compound; symmetry; method; remark; highest Γ-point phonon frequency [cm⁻¹]; experiment
Ca(OH)2; P-3m1; revPBE+D3; without LO-TO splitting; 3719; highest zone-centre phonon 3620 cm⁻¹ (Raman spectroscopy)
CsCl-type TlBr; Pm-3m; PET-MAD, harmonic, on a structure that the potential relaxed and DFT didn't; without LO-TO splitting; 31; zone-centre TO phonon 43 cm⁻¹ (table mostly at 300 K)
zinc-blende manganese sulfide; -; PBE0; without LO-TO splitting; 279; MnS (rock salt, Fm-3m): highest zone-centre phonon 185 cm⁻¹ (infrared reflectance)
trippkeite (copper(II) metaarsenite); -; rev-vdW-DF2; without LO-TO splitting; 731; highest zone-centre phonon 806.4 cm⁻¹ (tetragonal trippkeite (schafarzikite type), 295 K, Raman spectroscopy)
KI; Fm-3m; optB88-vdW; without LO-TO splitting; 108; KI (Fm-3m): highest zone-centre phonon 101 cm⁻¹ (film, far-infrared transmission)
cubic Cs2SnI6 (cesium tin(IV) iodide); Fm-3m; SCAN; without LO-TO splitting; 157; -
tetragonal Mn3O4 (manganese(II,III) oxide); I41/amd; HSE06+D3; "D3 may have made this false; without LO-TO splitting"; 687; highest zone-centre phonon 660 cm⁻¹ (tetragonal spinel, single crystal, 300 K, Raman scattering)
3R-copper indium oxide; -; PET-MAD, harmonic, on a structure that the potential relaxed and DFT didn't; without LO-TO splitting; 659; highest zone-centre phonon 678 cm⁻¹ (3-layer polytype, powder, Raman)
Be; P63/mmc; DFT-PBEsol; without LO-TO splitting; 698; -
strontiofluorite (strontium fluoride); -; DFT-PBE; without LO-TO splitting; 270; highest zone-centre phonon 383 cm⁻¹ (fluorite, 300 K)
cubic Mg2Si (magnesium silicide); Fm-3m; r2SCAN+rVV10; without LO-TO splitting; 287; highest zone-centre phonon 266.9 cm⁻¹ (300 K, infrared-active TO mode)
CuCrO2; R-3m; revPBE+D3; without LO-TO splitting; 675; highest zone-centre phonon 703 cm⁻¹ (3-layer polytype, powder, Raman)
orthorhombic Al2W3O12 (aluminum tungstate); Pbcn; DFT-PBE; without LO-TO splitting; 1020; -
mohite (dicopper tin trisulfide); -; DFT-PBEsol; without LO-TO splitting; 347; -
wurtzite cadmium selenide; -; HSE06+D3; without LO-TO splitting; 197; -
beta-silver molybdate; -; rVV10; without LO-TO splitting; 812; highest zone-centre phonon 873 cm⁻¹ (powder, micro-Raman)
alpha-chromia; -; revPBE+D3; without LO-TO splitting; 638; -
PbF2; Fm-3m; DFT-PBEsol; without LO-TO splitting; 248; highest zone-centre phonon 257 cm⁻¹ (300 K, Raman scattering)
xenotime yttrium phosphate; I41/amd; PBE+D3; without LO-TO splitting; 1026; highest zone-centre phonon 1056 cm⁻¹ (295 K, micro-Raman)
xenotime terbium phosphate; -; BEEF-vdW; without LO-TO splitting; 1005; highest zone-centre phonon 1048 cm⁻¹ (295 K, micro-Raman)
K3YF6; P21/c; DFT (r2SCAN); without LO-TO splitting; 464; -
orthorhombic palladium diselenide; -; DFT-PBEsol; without LO-TO splitting; 196; highest zone-centre phonon 271.5 cm⁻¹ (orthorhombic puckered pentagonal layered, 300 K, Raman)
B1 potassium bromide; -; HSE06+D3; without LO-TO splitting; 127; KBr (Fm-3m): highest zone-centre phonon 115 cm⁻¹ (film, far-infrared transmission)
diamond-cubic germanium; Fd-3m; RPBE; without LO-TO splitting; 267; highest zone-centre phonon 300.7 cm⁻¹ (diamond, single crystal, 298 K, Raman scattering)
cubic NiO (nickel oxide); Fm-3m; r2SCANh; without LO-TO splitting; 395; highest zone-centre phonon 399 cm⁻¹ (at room temperature, by infrared reflectivity, on a single crystal)
anatase titanium dioxide; -; LAK; without LO-TO splitting; 633; highest zone-centre phonon 639 cm⁻¹ (anatase, powder, Raman)
ferroelectric strontium bismuth niobate; -; PET-MAD, harmonic, on a structure that the potential relaxed and DFT didn't; without LO-TO splitting; 847; -
B2 cesium iodide; -; r2SCAN+D4; without LO-TO splitting; 60; highest zone-centre phonon 63.71 cm⁻¹ (measured phonon dispersion)
cubic SiP2O7 (silicon pyrophosphate); Pa-3; PBE0; without LO-TO splitting; 1378; highest zone-centre phonon 1234 cm⁻¹ (cubic, polycrystal, Ag mode, Raman spectroscopy)
1T-ZrSe2; P-3m1; vdW-DF3-opt2; without LO-TO splitting; 244; -
zinc-blende indium arsenide; -; r2SCAN+rVV10; without LO-TO splitting; 214; highest zone-centre phonon 217.4 cm⁻¹ (zincblende, 300 K, polarized micro-Raman)
zircon-type erbium phosphate; -; rVV10; without LO-TO splitting; 998; highest zone-centre phonon 1060 cm⁻¹ (single crystal, 295 K, polarised Raman scattering)